Computed values

Within rev-vdW-DF2, aluminum nitride (AlN) in P6_3/mmc (P = 3 GPa) is found to have a calculated minimum direct band gap of 2.516 eV. In experiments on AlN (F-43m), the smallest direct gap is 5.93 eV (film, spectroscopic ellipsometry).
Within PBEsol+D3, ZnGaAlSe4 in I-4 is found to have a calculated minimum direct band gap of 1.902 eV.
Within HSE, 2H-gallium phosphide is found to have a calculated minimum direct band gap of 2.103 eV. Experimentally, GaP (P63mc) has a band gap of 2.19 eV (nanostructure, film, 10 K, photoluminescence excitation).
Within r²SCAN, InGa3Al2N6 in Cm ([010] axis strained uniaxially by +1%) is found to have a calculated minimum direct band gap of 2.290 eV.
Within GGA-PBEsol, Bi2GaInS6 in P-6m2 is found to have a calculated minimum direct band gap of 0.746 eV.
WMoO6 in P2_1/m was studied in PBE0@PBE, where its calculated minimum direct band gap equals 4.164 eV.
Within GGA-PBEsol, Sc3In2N5 in R-3m ((0001)-plane biaxial strain: +1.5%) is found to have a calculated minimum direct band gap of 1.902 eV.
Within GGA-PBEsol, rutile TiO2 in P42/mnm is found to have a calculated minimum direct band gap of 1.800 eV. When TiO2 (P42/mnm) is measured, the smallest direct gap is 3.2 eV (rutile).